First-principles data

When Pt<sub>4</sub>S<sub>5</sub>Te<sub>3</sub> (space group Pm, #6) ([100], [010] shear strain component = +4.5%) is calculated with HSE06+D3(BJ), the calculated VBM–CBM gap is 0.00 eV. Experiment gives unstrained SiO2 (P43212) a volume of 13.22 Å³/atom (293 K, diffraction). We ran non-SCC DFTB (tight binding) on keatite (SiO2) (space group P43212) (-1.5% uniaxial strain along [001]) and found that its V/N is 13.3 A^3/atom. When PtV (space group Pm-3m, #221) is calculated with r2SCAN+rVV10, the net spin moment is 1.37 μB/atom. In experiments on CdO3Sn (R-3), the band gap is 3.07 eV (ilmenite). When ilmenite-type CdO<sub>3</sub>Sn is calculated with HSE06, the calculated VBM–CBM gap is 2.83 eV. When InPPd<sub>2</sub>Zr<sub>2</sub> (space group I-42d, #122) (+2.25% equibiaxial strain in (100)) is calculated with PBEsol, the median energy of optical transitions is 2.332 eV, the strain-induced change in total energy is 10.88 meV/atom and the mean in-plane normal stress in the tension-positive convention is 3.974 GPa. We ran r2SCAN on C<sub>2</sub>HfMoN<sub>2</sub>Ti<sub>2</sub> (space group C2, #5) (C2-ordered) and found that its formation energy per atom is -1.23 eV atom⁻¹. When Al<sub>2</sub>Au<sub>5</sub>Bi<sub>2</sub>Co (space group P3m1, #156) is calculated with WC (remark: doubtful: it includes the strain energy of another functional's geometry), the formation energy per atom is 0.08 eV atom⁻¹. We ran HSE06 on AgSSb (space group Pnma, #62) (remark: doubtful: it includes the strain energy of another functional's geometry) and found that its formation energy per atom is -0.15 eV atom⁻¹. We ran rVV10 on C<sub>12</sub>H<sub>12</sub>N<sub>2</sub>Te<sub>2</sub> (space group P-1, #2) (+3% [001] uniaxial strain, lateral dimensions fixed) and found that its electron effective mass is 0.95 m_0. When Li3Tl (space group Fm-3m) is calculated with HSE06, the electronic density of states near the Fermi level (within about 0.2 eV) is 0.318 states/eV per atom and the average band velocity magnitude at E<sub>F</sub> is 10.37 10⁵ m/s. We ran PBEsol+DMFT on Co<sub>3</sub>InY<sub>3</sub> (space group Cmcm, #63) and found that its highest long-lived on-site d-electron moment in the paramagnetic (PM) phase is 0.347 Bohr magnetons, its largest instantaneous d-electron local moment is 1.491 Bohr magnetons and its effective mass enhancement is 1.465. When AgAl<sub>2</sub>LiSe<sub>8</sub>Sn<sub>2</sub> (space group Imm2, #44) (+0.5% axial strain in the [001] direction) is calculated with r2SCAN, the calculated VBM–CBM gap is 0.42 eV. We ran PBEsol on Ag<sub>3</sub>Co<sub>3</sub>NiRu (space group P1, #1) (53% unlike-species pairs, P1 ordering) and found that its formation energy per atom is 0.34 eV atom⁻¹. We ran GFN1-xTB (tight binding) on In2Ga3N5 (space group R3m) (+0.5% uniaxial strain along [11-20]) and found that its V/N is 14.5 A^3/atom. We ran r2SCAN+D3(BJ) on ScAs3Se4Te2 (space group Cm) and found that its m<sub>h</sub>* (harmonic average over directions) is 0.347 m_0. When Li<sub>2</sub>MnSe<sub>4</sub>Si (space group I-42m, #121) (under biaxial strain of +2.25% in the (001) plane, other dimensions fixed) is calculated with r2SCAN (remark: doubtful), the m<sub>h</sub>* (harmonic average over directions) is 1.455 m_0.